DFT results

Crystal & Space group & Case & Method & Remark & Theoretical bandgap energy [eV] & experimental value \\
\hline
Li2TaNbO6 & I4mm & - & DFT (PBE) & - & 1.98 & - \\
LaCu4Ni & Cmmm & - & optB86b-vdW & - & 0.00 & - \\
SbTh & - & (001)-oriented slab, thickness of about 13 Å, with substitution of the outermost Sb by Bi & DFT (PBEsol) & - & 0.00 & - \\
Sb2Se3 & Pnma & 2D sheet, 2-layer-thick film & HSE06+D3(BJ) & - & 1.21 & bulk Sb2Se3 (orthorhombic, (Sb2Se3)n ribbons along c, Pnma): band gap = 1.29 eV (single crystal, 300 K, optical absorption) \\
Zn6Se2STe3 & P31m & - & r²SCANh & - & 1.42 & - \\
CrRu2Si & Fm-3m & (110) surface, 8.3 Å film & DFT (PBE) & not the ground state & 0.00 & - \\
AlGaIn3N8Y3 & Cm & - & DFT (PBE) & - & 0.78 & - \\
low cristobalite (O2Si) & - & (001) facet, 8.8 Å slab & HSE06@PBE & - & 5.54 & bulk O2Si (quartz, P3121): band gap = 9.0 eV (approximate) \\
K3P & P63/mmc & (0001) surface, 10.1 Å film & DFT (PBEsol) & - & 0.26 & - \\
LiNO2 & Imm2 & - & DFT (PBEsol) & - & 2.10 & - \\
Pd3Pt2NiSiGe2 & Pm & - & WC & - & 0.00 & - \\
(11-20)-oriented CGeSi2 surface & P3m1 & 8.6 Å slab & DFT (PBEsol) & doubtful: the gap is so narrow that the bands may be crossed or inverted & 0.07 & - \\